Computed values

When substitutional P on the O site (P_O) (3-fold site) in Ge1 O8 Zr3 (space group #42) (1 of 16 replaced) is calculated with TASK (remark: doubtful), the calculated largest gap near EF is 1.431 eV.
When Al2 Ga1 In1 N4 (space group #6) is calculated with HSE06, the calculated largest gap near EF is 2.956 eV and the calculated electronic gap between occupied and empty levels is 2.956 eV.
When Sn2Ge2SeTe3 (space group Cm) is calculated with r²SCAN+rVV10, the calculated largest gap near EF is 0.530 eV and the calculated electronic gap between occupied and empty levels is 0.530 eV.
When neutral Co on the B site (Co_B) in B2 Co1 O6 Tl1 (space group #148) (30 atoms per supercell) is calculated with PBEsol, the calculated largest gap near EF is 0.638 eV and the calculated electronic gap between occupied and empty levels is 0.638 eV.
When substitutional Tl on the Pb site (Tl_Pb) (site 2 of 3) in Pb4 Se3 Sn4 Te5 (space group #8) (doped with 25% thallium) is calculated with HSE06, the calculated largest gap near EF is 0.214 eV and the calculated electronic gap between occupied and empty levels is 0.000 eV.
Measurements on BaSnO3 (Pm-3m) find a band gap of 3.1 eV (perovskite). When cubic BaSnO3 (space group #221) is calculated with r²SCAN0, the calculated largest gap near EF is 3.766 eV and the calculated electronic gap between occupied and empty levels is 3.766 eV.
Experiment gives WTe2 (6-layer polytype, Pmn21) a band gap of 0.03 eV (film, doped, 2 layers, 10 K, ARPES). When 2H-WTe2 (space group #194) is calculated with PBE0, the calculated largest gap near EF is 1.941 eV and the calculated electronic gap between occupied and empty levels is 1.941 eV.
We ran GW (G₀W₀@PBEsol) on a neutral Ga-on-Al antisite (site 2 of 4) in InGa3Al4P8 (space group R3m) (48-atom cell) and found that its calculated largest gap near EF is 1.572 eV and its calculated electronic gap between occupied and empty levels is 1.572 eV.
When substitutional In on the Cd site (In_Cd) (site 1 of 6) in Cd6 S2 Se5 Zn1 (space group #160) (1 of 24 replaced) is calculated with HSE06, the calculated largest gap near EF is 1.153 eV and the calculated electronic gap between occupied and empty levels is 0.000 eV.
When Ge11 Si1 (space group #5) is calculated with r2SCAN, the calculated largest gap near EF is 0.468 eV and the calculated electronic gap between occupied and empty levels is 0.468 eV.
We ran evGW0@r²SCAN on thortveitite-type In2Si2O7 and found that its calculated largest gap near EF is 5.453 eV and its calculated electronic gap between occupied and empty levels is 5.453 eV.
Experimentally, undoped CdGeAs2 (I-42d) has a band gap of 0.57 eV. When Ir substituting for Ge in chalcopyrite CdGeAs2 (space group I-42d) (1 in 8) is calculated with r2SCAN, the calculated largest gap near EF is 0.288 eV and the calculated electronic gap between occupied and empty levels is 0.000 eV.
In experiments on Hf2 S1 Se3 (alloy, P-3m1), the band gap is 1.35 eV (300 K, optical absorption edge). We ran HSE06+D3(BJ) on Hf2 S1 Se3 (space group #10) and found that its calculated largest gap near EF is 0.904 eV and its calculated electronic gap between occupied and empty levels is 0.904 eV.
We ran HSE06 on Ag1 As2 (space group #14) and found that its calculated largest gap near EF is 0.950 eV and its calculated electronic gap between occupied and empty levels is 0.950 eV.
When NaNbS6 (space group Cc) is calculated with r2SCAN, the calculated largest gap near EF is 1.870 eV and the calculated electronic gap between occupied and empty levels is 1.870 eV.
We ran DD-RSH-CAM on P substituting for O (site 2 of 3) in Sr2Hf3O8 (space group C2/m) (1 in 16) (remark: doubtful) and found that its calculated largest gap near EF is 3.055 eV.
When Na2InBiI6 (space group R3) is calculated with TM, the calculated largest gap near EF is 1.700 eV and the calculated electronic gap between occupied and empty levels is 1.700 eV.
We ran HSE06 on a neutral O vacancy (site 2 of 3) in SnGe3O8 (space group C2/m) (36-atom cell) and found that its calculated largest gap near EF is 2.892 eV and its calculated electronic gap between occupied and empty levels is 2.892 eV.
We ran DD-RSH-CAM on substitutional In on the Tl site (In_Tl) (site 1 of 2) in Ac1 Se4 Tl2 Y1 (space group #10) (1 of 8 replaced) and found that its calculated largest gap near EF is 2.006 eV and its calculated electronic gap between occupied and empty levels is 2.006 eV.
When Se substituting for O (next to 2 Ge) in GdMnGe2O7 (space group Cmme) (1 in 28) is calculated with HSE06 (remark: doubtful), the calculated largest gap near EF is 1.948 eV.
When Al16 As9 Ga9 P18 Pb2 (space group #8) (two dopants in close proximity) is calculated with PBEsol, the calculated largest gap near EF is 0.569 eV and the calculated electronic gap between occupied and empty levels is 0.000 eV.
We ran HSE12 on Pd substituting for V (site 3 of 3) in BaV3O8 (space group P21/m) (1 in 12) (remark: doubtful) and found that its calculated largest gap near EF is 1.951 eV.
When Ge5 S2 Se2 Te1 (space group #8) is calculated with HSE06, the calculated largest gap near EF is 0.411 eV and the calculated electronic gap between occupied and empty levels is 0.411 eV.
We ran HSE06 on Fr2LuAgBr6 (space group Fm-3m) and found that its calculated largest gap near EF is 4.274 eV and its calculated electronic gap between occupied and empty levels is 4.274 eV.